First-principles data

Formula; Space group; System; Method; Remark; Result; expt.
trigonal Y2Bi4Se9; #164; -; r²SCAN+rVV10; -; volume 28.9 Å³ per atom; -
hexagonal KZnAs; #194; start: r²SCAN; G₀W₀@r²SCAN; -; "least direct gap by G0W0 from r2SCAN 1.49 eV; excess of the least direct gap over the band gap by G0W0 from r2SCAN 0.00 eV"; -
monoclinic LiAuHfTe3; #11; -; r²SCAN; -; "density 7.55 g/cm³; cohesive energy 3.75 eV/atom"; -
orthorhombic KVMoF6; #47; -; r²SCAN+rVV10; -; magnetic moment 0.00 μB per atom; -
Si(NH3)H3; R-3m; -; r²SCAN+rVV10; -; "density 0.91 g/cm³; energy above competing phases 156 meV/atom; cohesive energy 3.09 eV/atom"; -
monoclinic Br2·H2O; #15; -; r²SCAN+rVV10; -; magnetic moment 0.00 μB per atom; -
orthorhombic Rb2PbO3; #36; -; r²SCAN; -; "density 5.77 g/cm³; energy above competing phases -43 meV/atom; cohesive energy 3.49 eV/atom"; Rb2PbO3 (Pnma): density = 5.84 g/cm³ (single crystal, X-ray density, X-ray diffraction)
rhombohedral NaPbI3; #161; -; DD-RSH-CAM with spin-orbit coupling; -; calculated excess of the least direct gap over the band gap by DD-RSH-CAM 0.00 eV; -
monoclinic CuFeVO5; #15; -; r²SCAN+rVV10; -; "density 4.36 g/cm³; energy above competing phases 60 meV/atom; cohesive energy 5.33 eV/atom"; -
CdMnSe2; P3m1; -; r²SCAN; -; formation energy -0.84 eV per atom; -
rhombohedral cesium hexafluorobismuthate; #148; -; r²SCAN; -; "energy to give off F2 2.64 eV per molecule; mass that the first step gives off as F2 6.3 %"; -
orthorhombic cesium oxide; #58; -; r²SCAN; -; calculated least direct gap 1.58 eV; Cs2O (R-3m): smallest direct gap = 2.2 eV (powder, 4.2 K, optical absorption)
monoclinic Li2Be3GeN4; #12; -; r²SCAN; -; magnetic moment 0.00 μB per atom; -
monoclinic potassium manganate; #12; -; r²SCAN+U; the magnetic order is undecided; magnetic moment 0.14 μB per atom; -
thenardite-type silver sulfate; -; -; r²SCAN+D4; -; magnetic moment 0.00 μB per atom; -
rhombohedral YPtCl7; #146; -; r²SCAN+rVV10; -; volume 27.0 Å³ per atom; -
calcium oxide; -; -; r²SCAN+rVV10; -; magnetic moment 0.00 μB per atom; -
Rb2HgBr4; P21; -; r²SCAN+rVV10; -; formation energy -1.38 eV per atom; -
SiO2; I4/mcm; -; r²SCAN0; -; magnetic moment 0.00 μB per atom; -
alpha-RbN3; I4/mcm; -; HSE06; -; volume 19.4 Å³ per atom; -
triclinic RbInSn2Se6; #1; -; HSE06; -; calculated band gap 2.16 eV; -
CsCaFeTe3; Cmcm; -; r²SCAN+rVV10; -; "density 4.64 g/cm³; energy above competing phases 57 meV/atom; cohesive energy 3.60 eV/atom"; -
vacancy-ordered double perovskite cesium tellurium iodide; -; -; r²SCAN+rVV10; -; "density 4.81 g/cm³; energy above competing phases -81 meV/atom; cohesive energy 2.37 eV/atom"; density = 4.7 g/cm³ (cubic)
PClF4; Cmcm; -; r²SCAN+D4; -; volume 16.5 Å³ per atom; -